DFT results

DFT (PBEsol) predicts that Cs2TeCl4IBr in I4mm has a hole conductivity effective mass (directional harmonic mean) of 1.443 m0, an arithmetic mean of the Voigt and Reuss shear moduli of 5.89 GPa, a Young's modulus (Voigt–Reuss–Hill average) of 14.95 GPa, a Γ-point frequency of the computational cell's topmost phonon branch of 259.9 cm-1, a ΔE$_{mix}$ vs. I4/mmm Cs$_{2}$TeCl$_{4}$Br$_{2}$ and I4/mmm Cs$_{2}$TeCl$_{4}$I$_{2}$ of 3.052 meV/atom and a ν$_{H}$ of 0.268.
DFT (PBEsol) predicts that CuPdLa$_{2}$Ge$_{2}$ in P$\bar{6}$m2, No. 187 (constrained to the La$_{2}$NiCuGe$_{2}$ lattice) has a ρ(300 K) of 47.9 μΩ·cm.
DFT-LDA gives Al$_{2}$InNAs$_{2}$ in Cm, No. 8 an electronic DOS in a window of about ±0.2 eV centered on the Fermi energy of 0.088 states/eV per atom.
optB86b-vdW predicts that V$_{2}$Hf$_{2}$N$_{3}$ in I4/mmm, No. 139 has an electronic DOS in a window of about ±0.2 eV centered on the Fermi energy of 0.540 states/eV per atom.
PET-OMat-S (machine-learned potential) gives BaP3 in C2/m a minimum optical phonon frequency ω$_{min}$ at the Γ point (imaginary modes negative) of 65.82 cm-1.
GW (G0W0 from r2SCAN) gives Ba3PtO4 in I4/mmm a calculated minimum direct band gap of 2.884 eV.
BEEF-vdW gives TiWSi4 in F222 an electronic DOS in a window of about ±0.2 eV centered on the Fermi energy of 0.329 states/eV per atom.
OFR2 predicts that Zn3Hg3SeTe5 in Pmm2 (remark: doubtful: it includes the strain energy of another functional's geometry) has a heat of formation of -0.33 eV atom⁻¹.
hybrid DFT (HSE06) gives CsRbLi3Br5 in Cm a mean radius of the first coordination shell around the bromine site of 2.546 Å.
TM predicts that Mg3Ti2 in R-3m has an electronic DOS in a window of about ±0.2 eV centered on the Fermi energy of 0.704 states/eV per atom.
DFT (PBEsol) gives Mg$_{3}$CaSe$_{4}$ in Cm, No. 8 (at 3 gigapascals) (remark: without LO-TO splitting) a maximum zone-center phonon frequency (no LO-TO splitting) of 328 cm-1.
DFT (r2SCAN) gives GaIn$_{3}$Sb$_{4}$ in P$\bar{4}$m2, No. 115 a heat of formation of -0.23 eV atom⁻¹.
HISS+SOC predicts that VTa$_{3}$Hf$_{2}$C$_{4}$ in C2, No. 5 has a volume of 13.1 A^3/atom.
DFT (r2SCAN) gives InRh$_{3}$Mg$_{2}$ in Cmmm, No. 65 ([100] axis strained by -2.25%, remaining dimensions unchanged) a nearest-neighbor distance averaged over all atoms of 2.671 Å, a shortest Rh–X distance (X in the first shell) of 2.671 Å and a longest Rh–neighbour distance in the first coordination sphere of 2.728 Å.
DFT-LDA gives Ni$_{2}$Pt$_{7}$ in P$\bar{3}$1m, No. 162 (at 2.5 gigapascals) a net spin moment of 0.34 μ_B/atom.
MACE-MPA-0 (machine-learned potential) gives Pb$_{2}$Sn$_{2}$SSe$_{3}$ in R3m, No. 160 an arithmetic mean of the Voigt and Reuss shear moduli of 18.22 GPa, a Young's modulus (Voigt–Reuss–Hill average) of 48.18 GPa, an elastic tensor component C$_{11}$ of 68.96 GPa, an elastic tensor component C$_{12}$ of 31.01 GPa, an elastic tensor component C$_{13}$ of 36.91 GPa and an elastic tensor component C$_{33}$ of 58.76 GPa.
r2SCAN+rVV10 predicts that Ca$_{2}$SrSiCl$_{2}$ in Immm, No. 71 has a heat of formation of -1.64 eV atom⁻¹.
DFT (PBEsol) gives Ruddlesden-Popper TiSr$_{2}$O$_{4}$ a heat of formation of -3.18 eV atom⁻¹. In experiments on it, the formation enthalpy is -2287.4 kJ/mol (298 K).
PET-OMAD-S (machine-learned potential) gives AlB$_{4}$N$_{5}$ in I$\bar{4}$m2, No. 119 (biaxially strained by -0.75% in the (001) plane) a volume of 6.6 A^3/atom.
SevenNet-0 (machine-learned potential) predicts that KGeO$_{2}$H in Cmcm, No. 63 has a minimum optical phonon frequency ω$_{min}$ at the Γ point (imaginary modes negative) of 37.00 cm-1.
DFT-LDA predicts that TaRhAu2 in P4/mmm (on the lattice of TaRhNi2) has an electronic DOS in a window of about ±0.2 eV centered on the Fermi energy of 1.133 states/eV per atom and a mean magnitude of the group velocity on the Fermi surface of 2.623 10⁵ m/s.
PET-MAD-S 1.6+D3(BJ) (machine-learned potential) gives AtI3 in Cmc21 (remark: without LO-TO splitting) a maximum zone-center phonon frequency (no LO-TO splitting) of 163 cm-1.
PET-OMat-S (machine-learned potential) predicts that Rh$_{2}$CdMgGe in Cm, No. 8 has a volume of 17.8 A^3/atom.
HISS predicts that Mg3GaO in Pm-3m (remark: without LO-TO splitting) has a maximum zone-center phonon frequency (no LO-TO splitting) of 385 cm-1.
rVV10 predicts that SnZnMg$_{4}$ in P4/mmm, No. 123 has an electronic DOS in a window of about ±0.2 eV centered on the Fermi energy of 0.358 states/eV per atom.
GAM gives In$_{5}$P$_{2}$AsSb$_{2}$ in I$\bar{4}$m2, No. 119 an elastic tensor component C$_{44}$ of 31.27 GPa, a ν$_{H}$ of 0.245, an empirically estimated Vickers hardness of 3.740 GPa, a longitudinal acoustic velocity (polycrystalline average) of 3.834 km/s, a transverse wave speed c$_{T}$ in a polycrystalline solid of 2.228 km/s and a Debye temperature from elastic constants of 232.4 K.
DFT (PBEsol) gives LiGaSn2O6 in R3 (remark: without LO-TO splitting) a maximum zone-center phonon frequency (no LO-TO splitting) of 680 cm-1.
SG4 gives hcp Au in P6$_{3}$/mmc, No. 194 a volume of 17.0 A^3/atom. In the lab, it shows a volume of 17.77 Å³/atom (diffraction).
DFT (PBEsol) gives AlLaCu in P4/nmm (remark: without LO-TO splitting) a maximum zone-center phonon frequency (no LO-TO splitting) of 303 cm-1.
mBEEF predicts that L12 CuAu$_{3}$ (biaxially strained by -1% in the (110) plane) has an E$_{strained}$ − E$_{unstrained}$ of 1.643 meV/atom and an average of the two in-plane principal stresses (tension taken as positive) of -1.511 GPa.
GFN1-xTB (tight binding) gives TiSi3C4 in Amm2 (+2% biaxial strain in the (001) plane) an E$_{strained}$ − E$_{unstrained}$ of 7.899 meV/atom and an average of the two in-plane principal stresses (tension taken as positive) of 5.509 GPa.
r2SCAN+rVV10 predicts that Al$_{2}$In$_{3}$NAs$_{4}$ in Imm2, No. 44 has an electronic DOS in a window of about ±0.2 eV centered on the Fermi energy of 0.017 states/eV per atom.